Task: estimate the PBEsol result for Fe2CsSiAs in I4mm (ferromagnetically ordered).
Answer: near-Fermi-level density of states (DOS, window half-width ≈ 0.4 eV) 0.801 states/eV per atom, near-EF spin polarization -62.87 % and maximum local spin moment 1.349 μB

Task: estimate the MACE-MPA-0 (machine-learned potential) result for γ-Nb4N3 in I4/mmm ((001)-plane biaxial strain: +3%, cell clamped out of plane).
Answer: strain-induced change in total energy 43.59 meV/atom and mean in-plane stress σ∥ (positive = tensile) 17.49 GPa

As measured, unstrained ZnS (zinc blende, F-43m) has a = 5.42 Å (300 K) and a density of 4.1 g/cm³ (average for mineral).
Q: What does PBEsol give for zincblende zinc sulfide (-0.5% (111) biaxial strain)?
A: The unit-cell parameter a is 5.343 Å, the mass density is 4.243 g/cm^3, the avg. NN distance rNN is 2.313 Å, the shortest bond length from Zn to its first coordination sphere is 2.313 Å, the longest Zn bond length in the first coordination shell is 2.317 Å and the out-of-plane strain ε⊥ for the (111) orientation is 0.387 %.

Q: What does CHGNet 0.3.0 (machine-learned potential) give for Heusler MnFe2Al in Fm-3m (remark: not the ground state)?
A: The atomic volume is 11.3 Å^3/atom.

Q: What does PBE give for a two-dimensional structure of ordered Hf0.5Ti0.5S2?
A: The EA is 5.64 eV.

Q: What does vdW-DF2 give for ordered Zn0.5Hg0.5I2 in P-4m2?
A: The orientationally averaged effective hole mass (harmonic average) is 0.698 mₑ.

Experimentally, CdS (F-43m) has a highest zone-centre phonon of 246 cm⁻¹ (film, 4.1 nm, 100 K, in situ resonant Raman).
Q: What does revPBE+D3 give for zincblende cadmium sulfide (uniaxial strain ε = -0.75% along [111]) (remark: without LO-TO splitting)?
A: The highest Γ-point phonon frequency is 252 1/cm.

Q: What does vdW-DF2 give for Li4SiGeO6 in Cm (+1.2% uniaxial strain along [001])?
A: The orientationally averaged effective hole mass (harmonic average) is 3.008 mₑ, the strain-induced change in total energy is 0.541 meV/atom and the σ (uniaxial, tension positive) is 1.316 GPa.

Q: What does r2SCAN+D3(BJ) give for ordered GaSe0.5S0.5 in R3m?
A: The atomic volume is 23.0 Å^3/atom.

Q: What does PBE+D3 give for perovskite magnesium metagermanate in Pnma (uniaxial strain ∥ [001]: +3%, transverse dimensions constant)?
A: The orientationally averaged effective hole mass (harmonic average) is 1.227 mₑ, the strain-induced change in total energy is 8.115 meV/atom and the σ (uniaxial, tension positive) is 8.585 GPa.

Task: estimate the WC result for SnGeSi in Imma (remark: doubtful: it includes the strain energy of another functional's geometry).
Answer: formation enthalpy 0.11 eV per atom

Task: estimate the PBE result for Sn6C5Ge in P3m1.
Answer: near-Fermi-level density of states (DOS, window half-width ≈ 0.4 eV) 0.159 states/eV per atom

Task: estimate the GLLB-SC result for cubic barium titanate (uniaxial strain ε = +1% along [001]) (remark: doubtful).
Answer: orientationally averaged effective hole mass (harmonic average) 1.108 mₑ

Task: estimate the PET-OMat-S (machine-learned potential) result for CoNi3Ge2Si2 in Pmm2 (-1.2% uniaxial strain along [010]) (remark: doubtful).
Answer: strain-induced change in total energy 0.121 meV/atom and σ (uniaxial, tension positive) -0.249 GPa

Measurements on Si3N4 (P63/m) find a volume of 10.39 Å³/atom (150 K, diffraction).
Q: What does GFN1-xTB (tight binding) give for beta-silicon nitride?
A: The atomic volume is 11.3 Å^3/atom.

Q: What does GFN1-xTB (tight binding) give for In3GaN4 in Pm (-0.8% uniaxial strain along [010])?
A: The atomic volume is 16.1 Å^3/atom.

Q: What does PBE give for SnTiBa2O6 in Pmm2 (+2.4% (100) biaxial strain)?
A: The longest Ba bond length in the first coordination shell is 3.072 Å and the out-of-plane strain ε⊥ for the (100) orientation is -1.469 %.

In the lab, TiCl3 (P63/mcm) shows a volume of 24.77 Å³/atom (diffraction).
Q: What does PBE+D3(BJ) give for beta-titanium trichloride?
A: The atomic volume is 23.3 Å^3/atom.

In experiments on Mn2P (P-62m), the ordered moment is 0.84 μB (for Mn, the largest, on two thirds of the pyramidal Mn, by neutron diffraction, on a polycrystal).
Q: What does RPBE give for Mn2P (dimanganese phosphide) in P-62m (ferromagnetically ordered)?
A: The near-Fermi-level density of states (DOS, window half-width ≈ 0.2 eV) is 0.897 states/eV per atom, the near-EF spin polarization is 56.25 % and the maximum local spin moment is 2.837 μB.

Task: estimate the PBEsol result for a two-dimensional structure of SnSSe (+1.2% equibiaxial in-plane strain) (remark: doubtful).
Answer: EA 5.17 eV

Q: What does GFN1-xTB (tight binding) give for ordered Mo0.75W0.25S2 in Pmm2 (+1.6% (010) biaxial strain) (remark: doubtful: it relaxed to a cell whose proportions differ from the given one's by over 8%)?
A: The atomic volume is 18.1 Å^3/atom.

Q: What does LDA give for ordered MoSe0.25Te1.75 in Pm?
A: The orientationally averaged effective hole mass (harmonic average) is 1.500 mₑ.

Task: estimate the PBEsol result for MgGeZn2O4 in Pm (remark: doubtful).
Answer: effective mass of electrons 0.51 mₑ

Task: estimate the LDA result for Mn2BiAs in P-6m2.
Answer: net magnetic moment μ 1.52 μB per atom

Task: estimate the PBE result for Pb4S2SeTe in Pm (+0.75% (100) biaxial strain).
Answer: effective mass of electrons 0.28 mₑ

Task: estimate the r2SCAN+rVV10 result for ordered MoS1.5Se0.5 in P2/m (remark: doubtful: it includes the strain energy of another functional's geometry).
Answer: relative energy E_rel (reference: Pmm2 ordering) -1.570 meV/atom

Experimentally, Na3BN2 (P21/c) has a = 5.724, b = 7.944, c = 7.893 Å (X-ray powder diffraction, on the paper's own axes). Experimentally, unstrained Na3BN2 (monoclinic, P21/c) has a density of 2.15 g/cm³ (X-ray density from lattice parameters).
Task: estimate the r2SCAN result for Na3BN2 in P21/c (+1.6% (100) biaxial strain).
Answer: unit-cell parameter a 5.620 Å, lattice parameter b 8.011 Å, c-axis length 7.937 Å, mass density 2.160 g/cm^3, avg. NN distance rNN 1.895 Å and shortest bond length from N to its first coordination sphere 1.349 Å

Task: estimate the PBEsol result for SrAl2HfO6 in P4/mmm (at 5 GPa).
Answer: atomic volume 9.7 Å^3/atom

Task: estimate the LDA result for Sn6CuCo5 in P-3m1.
Answer: mass density 9.098 g/cm^3, avg. NN distance rNN 2.524 Å, unit-cell parameter a 3.865 Å, c-axis length 15.11 Å and average distance from the Co site to its 8 nearest neighbors 2.540 Å

Q: What does r2SCAN give for a two-dimensional structure of GaN (gallium nitride)?
A: The formation enthalpy is -0.20 eV per atom.

Q: What does MACE-MPA-0 (machine-learned potential) give for Al3Ta3C5 in P63/mmc (uniaxial strain ε = -1% along [1-100])?
A: The atomic volume is 11.2 Å^3/atom.

In experiments on Ag5Eu (P6/mmm), the volume is 21.17 Å³/atom (diffraction).
Q: What does PBE give for Ag5Eu in P6/mmm?
A: The atomic volume is 21.8 Å^3/atom.